First-principles data

Crystal & Symmetry & System & Functional & Result & measured \\
\hline
HfTaV2Si4 & Pmmm & - & TPSS & density of states within about 0.2 eV of the Fermi level 0.602 states/eV per atom & - \\
CeTe & Fm-3m & -1.5% biaxial strain in the (001) plane & CHGNet 0.3.0 (machine-learned potential) & volume 31.4 Å³/atom & unstrained CeTe (Fm-3m): volume 31.95 Å³/atom (diffraction) \\
SnTiCa2O6 & P4/mmm & - & rigid-ion Morse (force field) & shear modulus (Hill average) 98.54 GPa; Young's modulus (Hill average) 247.2 GPa; elastic constant C11 302.5 GPa; elastic constant C12 104.3 GPa; elastic constant C13 99.02 GPa; elastic constant C33 300.6 GPa & - \\
Pd3Ni3GeSi2 & P-6 & - & PBE & density of states within about 0.2 eV of the Fermi level 0.246 states/eV per atom & - \\